DFT results

| Formula | Space group | System | Method | Result | measured |
|---|---|---|---|---|---|
| Ni7Ag | Fm-3m | - | EAM (force field) | G$_{VRH}$ 63.91 GPa; Hill Young's modulus E$_H$ 166.9 GPa; C11 192.3 GPa; C12 119.2 GPa; C44 92.88 GPa; ν$_H$ 0.306 | - |
| Ga5AsSb4 | Cm | - | PET-MAD-S 1.6+D3(BJ) (machine-learned potential) | bulk modulus B$_0$ 54 GPa | - |
| In3BP3Sb | P3m1 | - | N12 | V/N 23.4 Å^3/atom | - |
| HfNbMo$_2$ | Pm, monoclinic | constrained to the TiNbMo$_2$ lattice | r2SCAN meta-GGA | mean density of states in a window of roughly ±0.2 eV centred on E$_F$ 0.881 states/eV per atom; average Fermi velocity 4.893 10⁵ m/s; Drude plasma energy ħω_p averaged over directions 7.173 eV; ⟨ρλ⟩ (orientational average) 6.291 10⁻¹⁶ Ω m² | - |
| MgHg$_4$Te$_5$ | R3m, rhombohedral | - | HISS | electron band mass 0.05 m0 | - |
| CdHOBr | P6$_3$mc, hexagonal | - | r2SCAN meta-GGA | V/N 16.4 Å^3/atom | - |
| Al$_6$P$_5$As | C222, orthorhombic | 1 GPa | DD-RSH-CAM | theoretical lowest direct bandgap 2.283 eV | - |
| Rb$_4$MgP$_2$ | R$\bar{3}$m, rhombohedral | - | MACE-MPA-0 (machine-learned potential) | formation energy from the elements -0.26 eV atom⁻¹ | - |
| AcGaF$_6$ | R$\bar{3}$m, rhombohedral | 8 GPa | r2SCAN meta-GGA | V/N 12.0 Å^3/atom | - |
| L12 ZrAl$_3$ | Pm$\bar{3}$m, cubic | 12 GPa | SevenNet-0 (machine-learned potential) | V/N 15.7 Å^3/atom | ZrAl3 (I4/mmm) at ambient pressure: volume 17.34 Å³/atom (diffraction) |
| CuAlI$_4$ | I$\bar{4}$, tetragonal | - | DD-RSH-CAM | theoretical lowest direct bandgap 5.121 eV | - |
| Ta$_2$CoRu$_5$ | I4/mmm, tetragonal | - | DFT (PBEsol) | V/N 13.9 Å^3/atom | - |
| YTeCl | P4/nmm, tetragonal | - | DFT (PBEsol) | V/N 24.4 Å^3/atom | - |
| Lu$_2$Sc$_2$S$_3$O$_4$ | Amm2, orthorhombic | - | HSE06 hybrid DFT | formation energy from the elements -2.94 eV atom⁻¹ | - |
| Cd$_2$SSe | P3m1, trigonal | - | r2SCAN meta-GGA | V/N 27.2 Å^3/atom | - |
| ZrSSe | P3m1, trigonal | - | HSE06+D3 | V/N 24.6 Å^3/atom | - |